Formula, Symmetry, System, Theory, Remark, Result, expt.
HfAuCuIn, "F4̄3m, cubic", -, vdW-DF3-opt2, -, density of states N(E) averaged over approximately E_F ± 0.2 eV 0.342 states/eV per atom, -
HfMo₅, "Cmmm, orthorhombic", on the lattice of TiMo5, r²SCAN, -, density of states N(E) averaged over approximately E_F ± 0.2 eV 0.428 states/eV per atom; arithmetic mean of the Voigt and Reuss shear moduli 118.9 GPa; VRH-averaged elastic modulus E 312.8 GPa; Poisson's ratio ν_H in the Hill approximation 0.315; aggregate compressional wave velocity V_P 6.144 km s⁻¹; transverse sound velocity v_t of the polycrystalline aggregate 3.191 km s⁻¹, -
SnIn2GeP4, Fmm2, +3% biaxial strain in the (001) plane, LDA, -, density of states N(E) averaged over approximately E_F ± 0.2 eV 0.124 states/eV per atom, -
TaPtSe₄, "P2/m, monoclinic", -, r2SCAN+D3(BJ), -, density of states N(E) averaged over approximately E_F ± 0.2 eV 0.511 states/eV per atom, -
A15 niobium-germanium, "Pm3̄n, cubic", "-1.5% biaxial strain in the (111) plane, other dimensions held", MS2, "doubtful: the cells may differ in a second way, such as a distortion that only some of them made, so their differences needn't come from the stated change", density of states N(E) averaged over approximately E_F ± 0.2 eV 1.290 states/eV per atom, -
Hf5NbC3, P31m, -, PBEsol, -, density of states N(E) averaged over approximately E_F ± 0.2 eV 0.830 states/eV per atom, -
TiCoNi2, P4/mmm, -, mBEEF, -, density of states N(E) averaged over approximately E_F ± 0.2 eV 0.407 states/eV per atom; average v_F 2.366 10⁵ m/s; DOS spin polarization near E_F -86.98 %; max. atomic spin moment m_s 0.930 μB, -
Sr₂Pt₆Si, "C2/m, monoclinic", -1.5% uniaxial strain along [100], r²SCAN, -, density of states N(E) averaged over approximately E_F ± 0.2 eV 0.315 states/eV per atom; energy relative to the unstrained structure 2.300 meV per atom; uniaxial tensile stress (negative in compression) -2.523 GPa, -
LaPtPb₂Si, "I4mm, tetragonal", +2.4% uniaxial strain along [110], r²SCAN, -, density of states N(E) averaged over approximately E_F ± 0.2 eV 0.275 states/eV per atom; energy relative to the unstrained structure 2.929 meV per atom; uniaxial tensile stress (negative in compression) 1.482 GPa, -
Heusler NbCo2Al, Fm-3m, -, TM, -, density of states N(E) averaged over approximately E_F ± 0.2 eV 0.243 states/eV per atom; average v_F 3.945 10⁵ m/s; DOS spin polarization near E_F 99.57 %; max. atomic spin moment m_s 1.062 μB, ordered moment = 0.67 μB (for Co)
SrPd2Si2, P4/nmm, -, HISS, -, density of states N(E) averaged over approximately E_F ± 0.2 eV 0.331 states/eV per atom, -
Ti₃NbCoAl₅, "P4mm, tetragonal", -2% uniaxial strain along [001], r²SCAN, -, density of states N(E) averaged over approximately E_F ± 0.2 eV 0.710 states/eV per atom, -
B19 WIr, -, +3.38% shear strain between [001] and [100], HISS, -, density of states N(E) averaged over approximately E_F ± 0.2 eV 0.466 states/eV per atom; average v_F 6.473 10⁵ m/s, -
Hg9Li, Pmmm, -, HSE06, -, density of states N(E) averaged over approximately E_F ± 0.2 eV 0.254 states/eV per atom, -
RbNbBr₃, "P6₃/mmc, hexagonal", -, r²SCAN, "doubtful: a missing or small moment may come from starting with too little spin, or none", density of states N(E) averaged over approximately E_F ± 0.2 eV 0.093 states/eV per atom, -
YCu2GeP, I4mm, -, LDA (VWN), -, density of states N(E) averaged over approximately E_F ± 0.2 eV 0.451 states/eV per atom, -
YPd₆Sb, "P4/mmm, tetragonal", +1.2% uniaxial strain along [001], r²SCAN, -, density of states N(E) averaged over approximately E_F ± 0.2 eV 0.422 states/eV per atom; energy relative to the unstrained structure 0.897 meV per atom; uniaxial tensile stress (negative in compression) 1.421 GPa, -
TaNbW₆, "P4/mmm, tetragonal", +3% biaxial strain in the (001) plane, r²SCAN, "doubtful: the k-mesh, or the interpolation on it, may be too coarse", density of states N(E) averaged over approximately E_F ± 0.2 eV 0.380 states/eV per atom, -
YRu, "Pm3̄m, cubic", "-2.25% uniaxial strain along [111], other dimensions held", r²SCAN, -, density of states N(E) averaged over approximately E_F ± 0.2 eV 0.631 states/eV per atom; average v_F 7.191 10⁵ m/s; energy relative to the unstrained structure 5.219 meV per atom; uniaxial tensile stress (negative in compression) -4.014 GPa, -
SnTe₃, "P4/nmm, tetragonal", started as P21/m, HSE06, -, density of states N(E) averaged over approximately E_F ± 0.2 eV 0.379 states/eV per atom, -
HfSiCSn, "Pmm2, orthorhombic", -, PBEsol, doubtful, density of states N(E) averaged over approximately E_F ± 0.2 eV 0.609 states/eV per atom, -
Sc3Ni2Hg, P4/mmm, -, LAK, -, density of states N(E) averaged over approximately E_F ± 0.2 eV 0.667 states/eV per atom, -
NaRuBiSbO₆, "R3, rhombohedral", "+2.4% biaxial strain in the (0001) plane, other dimensions held", PBEsol, -, density of states N(E) averaged over approximately E_F ± 0.2 eV 0.446 states/eV per atom; DOS spin polarization near E_F -97.12 %; max. atomic spin moment m_s 0.809 μB; energy relative to the unstrained structure 13.20 meV per atom; direction-averaged in-plane stress σ_ip (positive for tension) 6.689 GPa, -
epsilon-dititanium nitride, -, "-4.5% uniaxial strain along [001], other dimensions held", PBEsol, -, density of states N(E) averaged over approximately E_F ± 0.2 eV 0.460 states/eV per atom; energy relative to the unstrained structure 38.65 meV per atom; uniaxial tensile stress (negative in compression) -23.96 GPa, -
NiTa₂Ge₂, "C2/m, monoclinic", -, AM05, -, density of states N(E) averaged over approximately E_F ± 0.2 eV 0.255 states/eV per atom, -
MnP-type molybdenum monoarsenide, "Pnma, orthorhombic", +2.25% shear strain between [001] and [010], LDA, -, density of states N(E) averaged over approximately E_F ± 0.2 eV 0.611 states/eV per atom, -
HfRh₂P₂, "P3̄m1, trigonal", on the lattice of HfCo2P2, r²SCAN, -, density of states N(E) averaged over approximately E_F ± 0.2 eV 0.398 states/eV per atom, -
bcc Fe, Im-3m, -1.6% uniaxial strain along [111], WC, -, density of states N(E) averaged over approximately E_F ± 0.2 eV 0.941 states/eV per atom; average v_F 4.292 10⁵ m/s; DOS spin polarization near E_F 41.45 %; max. atomic spin moment m_s 2.089 μB, "unstrained Fe (Im-3m): ordered moment = 2.2 μB (for Fe, polarized neutron diffraction)"
Sc₂Ni₂Zn, "Immm, orthorhombic", -1.5% biaxial strain in the (010) plane, PBEsol, -, density of states N(E) averaged over approximately E_F ± 0.2 eV 0.648 states/eV per atom; energy relative to the unstrained structure 4.564 meV per atom; direction-averaged in-plane stress σ_ip (positive for tension) -3.019 GPa, -
Mo₂Ag₃Co₃, "Amm2, orthorhombic", -, r²SCAN, -, density of states N(E) averaged over approximately E_F ± 0.2 eV 0.641 states/eV per atom; DOS spin polarization near E_F 26.87 %; max. atomic spin moment m_s 1.579 μB, -
Mo₃Pt₅, "Pmm2, orthorhombic", -, WC, -, density of states N(E) averaged over approximately E_F ± 0.2 eV 0.891 states/eV per atom, -
HfZrIr₂Co₂Tl₂, "P4̄m2, tetragonal", -, PBEsol+SOC, -, density of states N(E) averaged over approximately E_F ± 0.2 eV 0.406 states/eV per atom; max. atomic spin moment m_s 0.986 μB; magnitude of the largest atomic orbital magnetic moment 0.038 μB, -